Computed values

crystal; space group; system; method; result; expt.
orthorhombic Sn₂ZnO₅; Cmcm, orthorhombic; -; an optimally tuned hybrid (PBE-based); "tuned share of exact exchange at short range 27.0 %; spread of the Wannier function that it's tuned on 0.90 Å²"; -
InV2O5; Cmcm; (023) surface; r²SCAN; work function 4.3 eV; -
Sr3Ga4; Immm; -; r²SCAN; calculated band gap 0.0 eV; -
hexagonal bismuth phosphate; P3₁21, trigonal; -; HSE; "calculated least direct gap 5.94 eV; calculated band gap with spin-orbit coupling 4.99 eV; density 5.47 g/cm³; energy above competing phases -88 meV/atom"; "density = 5.534 g/cm³ (ximengite, X-ray); BiPO4 (phase not stated): optical gap = 4.2 eV (Tauc-type extrapolation, hydrothermal powder, UV-Vis diffuse reflectance)"
NaAuSn; Imm2; neutral Na vacancy; r²SCAN; change of the net moment by a vacancy 0.00 μB; -
trigonal Pb₂NbTi₃C₂; P3m1, trigonal; -; RPA on RPBE's orbitals, for r2SCAN+rVV10's lowest face; surface energy by the RPA 1.55 J/m²; -
Zr4AlN2; P63/mmc; (10-13) surface; r²SCAN; surface energy 1.8 J/m2; -
monoclinic YScO₄; Cm, monoclinic; -; r²SCAN; calculated least direct gap 4.13 eV; -
rhombohedral Al₂MgSe₂S₂; R3̄m, rhombohedral; -; HSE06+D3; net moment 0.0 μB/atom; -
tetragonal AlZr₁₆Si₇; I422, tetragonal; -; r²SCAN; bulk modulus 127 GPa; -
LiGe2P3; Cmc21; -; r²SCAN; "density 3.30 g/cm³; energy above competing phases 34 meV/atom; cohesive energy 3.47 eV/atom"; -
CeRuRh; Imma; (121) surface; r²SCAN; surface energy 1.5 J/m2; -
monoclinic Th₂LaAs₃; C2/m, monoclinic; -; r2SCAN+rVV10; "shear modulus 52 GPa; Young's modulus 132 GPa"; -
wadeite-type potassium tetrasilicate; -; -; HSE; volume 12 Å³/atom; volume = 12.00 Å³/atom (diffraction)
ZrO2; Pca21; (210) surface; r²SCAN; surface energy 1.4 J/m2; ZrO2 (monoclinic, P21/c): mean surface energy = 3.4 J/m² (surface enthalpy, anhydrous surface, averaged over facets, calorimetry on nanoparticles)
2H-molybdenum ditelluride; P6₃/mmc, hexagonal; -; r2SCAN+rVV10; "exfoliation energy 23.2 meV/Å²; exfoliation energy without the dispersion term 4.55 meV/Å²"; -
beta′-arsenic telluride; -; -; r2SCAN+rVV10; energy of formation 0.0 eV/atom; As2Te3 (C2/m): formation enthalpy = -38 kJ/mol
Mg2GeSiN4; Pmn21; -; HSE; static permittivity 8; -
orthorhombic Ga₆Mn₂Hf₃; Pmmn, orthorhombic; -; r²SCAN; bulk modulus 111 GPa; -
(010) orthorhombic CoEr₆Te₂ surface; Amm2, orthorhombic; -; r2SCAN+rVV10; surface energy 0.9 J/m2; -
(101) orthorhombic aluminum oxyfluoride surface; Pnma, orthorhombic; -; r²SCAN; surface energy 1.1 J/m2; -
rhombohedral In₂Mg₃S₆; R3, rhombohedral; -; DD-r2SCANH with spin-orbit coupling; excess of the least direct gap over the band gap by DD-r2SCANH 0.00 eV; -
LiCd2InTe4; I-42m; -; HSE06+D3; energy of formation -0.6 eV/atom; -
trigonal Hf₅K₄O₁₂; P3̄m1, trigonal; -; a fit to the RPA's screening (on r2SCAN's bands); inverse range of the screening 1.41 Å⁻¹; -
monoclinic Y₂Na₂B₂TeO₁₀; P2₁/c, monoclinic; -; G0W0@r2SCAN (with r2SCAN's spin-orbit coupling added); "calculated least direct gap by G0W0 with spin-orbit coupling 6.25 eV; calculated excess of the least direct gap over the band gap by G0W0 with spin-orbit coupling 0.05 eV"; -
In2AlSb3; I-4m2; interstitial P; the study of a defect (r2SCAN+rVV10, against HSE06's band edges); "defect's formation energy in mid-gap, under the growth that favours it 2.99 eV; interstitial's formation energy in mid-gap, from its element 2.02 eV"; -
tetragonal TiCrSbO₆; P4₂nm, tetragonal; -; HSE; "largest atomic moment 2.45 μB; magnetisation 0.00 T; lead of parallel spins over the best other order -3 meV per magnetic atom"; -
monoclinic Sn₃TiGe₈Te₁₂; Cm, monoclinic; -; r2SCAN+rVV10; "shear modulus 23 GPa; Young's modulus 58 GPa"; -
tetragonal Rh₁₄Ni; P4₂/mnm, tetragonal; -; r²SCAN; "density 11.77 g/cm³; energy above competing phases 214 meV/atom; cohesive energy 5.17 eV/atom; states at Fermi level 1.38 per eV per atom"; -
rhombohedral yttrium monochloride; R3̄m, rhombohedral; -; rev-vdW-DF2; volume 28 Å³/atom; -
Ti3Cd3O; Fd-3m; -; GGA-PBEsol; net moment 0.0 μB/atom; -
tetragonal Sn₄CoMn; I422, tetragonal; -; r²SCAN; volume 19 Å³/atom; -